First-principles data

| Compound | Space group | System | Theory | Remark | Result | experiment |
|---|---|---|---|---|---|---|
| Ga6NP3As2 | Pm | - | r2SCAN meta-GGA | - | density 4.830 g/cm³; mean distance to the nearest neighbour 2.241 Å; lattice constant a 6.581 Å; lattice constant b 3.806 Å; lattice constant c 9.267 Å; β of the conventional cell 90.36 ° | - |
| Cr2TaNbC4 | Imma | Imma ordered phase, 62% dissimilar pairs | optPBE-vdW | not the ground state; doubtful: it includes the strain energy of another functional's geometry | energy relative to the P2/m order 30.56 meV/atom | - |
| Hf2PdNiSi4 | Pm | - | SCAN+rVV10 | - | reflectance at 589 nm 53.39 %; refractive index at 589 nm 3.696; extinction coefficient at 589 nm 3.109; refractive index at 193 nm 1.728; extinction coefficient at 193 nm 2.549 | - |
| YAlTa2O8 | I-4 | - | HSE06+BSE | - | binding energy of the lowest direct exciton 0.694 eV; energy of the lowest bright exciton 4.309 eV; refractive index at 589 nm with excitons 2.192 | - |
| Co2Fe4Ni3 | C2/m | - | PET-OMat-S (machine-learned potential) | - | bulk modulus 126 GPa | - |
| TaCo3 | Pmmn | - | EAM (force field) | - | volume 12.3 Å³ per atom | TaCo3 (Pm-3m): volume = 12.36 Å³/atom (diffraction) |
| BAlN2 | Pca21 | -1.5% isotropic strain within the (001) plane | PET-OMAD-S (machine-learned potential) | - | energy relative to the unstrained cell 6.511 meV/atom; mean in-plane stress, positive in tension -9.034 GPa | - |
| GaBiS | C2/m | +0.5% isotropic strain within the (100) plane | r2SCAN+D3(BJ) | - | volume 27.1 Å³ per atom | - |
| Ti6CrAl5 | P2/m | - | r2SCAN-L | - | density of states within about 0.4 eV of the Fermi level 0.864 states/eV per atom | - |
| Ti8CdCu3 | C2/m | +2.4% uniaxial strain along [001] | vdW-DF-cx | - | density of states within about 0.4 eV of the Fermi level 0.922 states/eV per atom | - |
| Ta4V5 | I4/mmm | cell parameters taken from Ta4Nb5 | HSE06 hybrid DFT | - | density of states within about 0.2 eV of the Fermi level 1.418 states/eV per atom | - |
| Ba2In5Al3 | P-4m2 | +1.5% isotropic strain within the (001) plane | LAK | doubtful | density of states within about 0.2 eV of the Fermi level 0.308 states/eV per atom | - |
| Ta3NbFe4Co4Ga4 | P-43m | 2 GPa | DFT (PBEsol) | - | density of states within about 0.4 eV of the Fermi level 0.615 states/eV per atom; spin polarisation near the Fermi level 49.91 %; largest spin moment on one atom 0.567 μB | - |
| MgZrIrCo | P-43m | - | MACE-MPA-0 (machine-learned potential) | - | shear modulus (Hill average) 55.55 GPa; Young's modulus (Hill average) 145.4 GPa; highest zone-centre vibration of the computed cell 296.4 cm⁻¹; energy relative to the F-43m order 18.45 meV/atom; Poisson's ratio (Hill average) 0.309; longitudinal speed of sound in a polycrystal 4.623 km/s | - |
| CuMoO4 | Cmcm | uniaxially strained by +2.4% along [100] | HSE03 | - | largest spin moment on one atom 0.769 μB | - |
| NaLiZnTe2 | P3m1 | +3% isotropic strain within the (0001) plane | ωB97X | - | theoretical band gap 5.60 eV | - |